DFT results

crystal, space group, case, method, remark, result, experiment
Sc2AlGaP4, P4/mmm, -, PBE+SOC, -, theoretical VBM–CBM gap 0.00 eV, -
PbCdSnH2, P3m1, -, GGA-PBEsol, doubtful, lowest zone-center optical phonon frequency (negative if imaginary) -86.52 cm⁻¹, -
AgSbCl4, C2/m, +3% biaxial strain in the (100) plane, PBE0, -, theoretical lowest direct band-gap energy E_dir 3.446 eV, -
SnPS3, P21/c, -, HSE06@PBE, -, theoretical VBM–CBM gap 2.47 eV, -
Ag3CrO3, P42/mnm, -, PBE+U, -, average volume per atom 14.4 Å³/atom, -
RuCu2Al6, I4/mmm, at 3 GPa, DFT-LDA, -, average volume per atom 15.3 Å³/atom, -
Ga3AlPAs3, R3m, +2% biaxial strain in the (0001) plane, GGA-PBEsol, -, harmonic mean of the directional hole effective masses 0.123 m_0; strain-induced change in total energy 8.518 meV/atom; mean in-plane normal stress in the tension-positive convention 3.093 GPa, -
α-beryllium chloride, Ibam, -, rVV10, -, average volume per atom 21.6 Å³/atom, volume 22.58 Å³/atom (diffraction)
Ni3Fe4, C2/m, -, r²SCAN, -, average volume per atom 11.6 Å³/atom, -
MnNiZnSn, P4mm, -, GGA-PBE, -, net magnetic moment μ 0.85 μB/atom, -
W2Mo2Te5SSe2, Cm, -1.2% biaxial strain in the (100) plane, r2SCAN+rVV10, -, average volume per atom 23.1 Å³/atom, -
beta-CrPO4, Cmcm, +1.5% biaxial strain in the (001) plane, rSCAN, not the ground state, maximum spin magnetic moment on a single atom 2.861 μB, "unstrained CrPO4 (β, CrVO4 type, Cmcm): ordered moment 2.5 μB (for Cr, neutron diffraction)"
AuAlF4, Cmmm, -, PBE+D3(BJ), doubtful, harmonic mean of the directional hole effective masses 1.831 m_0, -
Sb2GaAs3, Imm2, on the lattice of In2GaAs3, vdW-DF2, -, electronic density of states near the Fermi level (within about 0.2 eV) 0.498 states/eV per atom, -
Sc2Ge2Te5, P3m1, P3m1 order with 36% unlike pairs, rev-vdW-DF2, -, electronic density of states near the Fermi level (within about 0.4 eV) 0.239 states/eV per atom; ΔE relative to the P-3m1 configuration 3.246 meV/atom, -
ordered Ti0.5Zr0.5O2, I41/a, -, PW91, doubtful: it includes the strain energy of another functional's geometry, enthalpy of formation -3.27 eV per atom, ZrTiO4 (Pbcn): formation enthalpy -2024.1 kJ/mol (298 K)
InGa2AlO6, Cm, -3% uniaxial strain along [100], SevenNet-l3i5 (machine-learned potential), -, strain-induced change in total energy 4.279 meV/atom; uniaxial stress σ (positive in tension) -3.925 GPa, -
La2MnAlO6, P4/mmm, -, GGA-PBE, doubtful, electronic density of states near the Fermi level (within about 0.2 eV) 0.152 states/eV per atom; DOS spin polarization near EF -20.51 %, -
Mg3Pb5Se2Te6, Cm, -, r2SCAN+rVV10, doubtful: it includes the strain energy of another functional's geometry, enthalpy of formation -0.66 eV per atom, -
Sn3SSe5, P3m1, "-4.5% uniaxial strain along [0001], other dimensions held", HSEsol, -, theoretical lowest direct band-gap energy E_dir 1.296 eV, "unstrained Sn3SSe5 (alloy, P-3m1): optical gap 1.41 eV (300 K, piezoreflectance)"
CdHgZnSe3, Cm, -, PET-OMAD-S (machine-learned potential), -, average volume per atom 26.2 Å³/atom, -
Ti4V3MoN4, Pmm2, -, DFT-LDA, -, theoretical VBM–CBM gap 0.00 eV, -
HfWSi, Ima2, -, GGA-PBE, -, average volume per atom 16.5 Å³/atom, -
HfNbAlC, P-3m1, -, GGA-PBE, doubtful: it includes the strain energy of another functional's geometry, enthalpy of formation -0.65 eV per atom, -